formula  space group  case  functional  remark  theoretical min. direct gap [eV]  experiment
BiSbSeTe2  #8  under biaxial strain of +3% in the (001) plane  HSE06@PBE  doubtful: the gap is so narrow that the bands may be crossed or inverted  0.094  -
ordered In0.5Al0.5N  #166  -  HSE06@PBE  -  3.187  In0.5Al0.5N (alloy, wurtzite, P63mc): optical gap = 2.56 eV (film, sputtered on sapphire, degenerate n-type 10^20-10^21 cm-3, Burstein-Moss shifted)
ordered PbS0.5Se0.5  #12  -  r²SCANh  -  1.096  PbS0.5Se0.5 (alloy, Fm-3m): band gap = 0.33 eV (300 K)
NiO2  #87  -  PBE+D3(BJ)  -  0.541  -
H2O  #102  -  HSE06@PBE  -  7.730  H2O (ice, P63/mmc): optical gap = 7.4 eV (ultraviolet absorption edge)
BiSeCl  Pnma  at 4.5 GPa  PBE0@PBE  -  2.545  -
AlBNP  #187  uniaxial strain ε = -2% along [11-20]  HSE06@PBE  -  0.772  -
vacancy-ordered double perovskite K2TiCl6  Fm-3m  -  B3LYP  -  3.778  -